Compound & Symmetry & Method & Result & experiment \\
\hline
monoclinic LaMg3Pd2 & No. 12 & r²SCAN & volume 22.0 Å³/atom & - \\
monoclinic Al2Ba3In2 & No. 12 & r²SCAN & nearest neighbours (Al–Al) 2.64 Å; nearest neighbours (In–Al) 2.84 Å; nearest neighbours (Ba–Al) 3.57 Å & - \\
cubic CoGaNiSc & No. 216 & r²SCAN & log moment slope with log volume 1.23; hydrostatic bulk modulus 136 GPa & - \\
GaAl3As4 & P-43m & r²SCAN & shear modulus 45.5 GPa; Young's modulus 113 GPa; Poisson ratio 0.25; density 4.09 g/cm³; hydrostatic bulk modulus 74.9 GPa; universal anisotropy index 0.49 & - \\
monoclinic La3N6Pa2Th & No. 12 & r²SCAN & electrons per atom (filled shells, Th 5f) 0.6; band centre from the Fermi level (filled shells, Th 5f) -2.79 eV; electrons per atom (filled shells, Pa 6d) 1.9; band centre from the Fermi level (filled shells, Pa 6d) -3.77 eV; electrons per atom (filled shells, Pa 5f) 1.5; band centre from the Fermi level (filled shells, Pa 5f) -2.35 eV & - \\
hexagonal Hf3Sb2ZnZr3 & No. 189 & r²SCAN & reflectance (450 nm) 46 %; reflectance (550 nm) 50 %; reflectance (633 nm) 50 %; reflectance (650 nm) 51 % & - \\
orthorhombic ClMn2O4P & No. 33 & r2SCAN+U & volume 14.2 Å³/atom & volume = 14.10 Å³/atom (diffraction) \\
AgAuGa2Te4 & I-4 & r2SCAN+rVV10 & nearest neighbours (Ga–Te) 2.63 Å; nearest neighbours (Au–Te) 2.73 Å; nearest neighbours (Ag–Te) 2.75 Å & - \\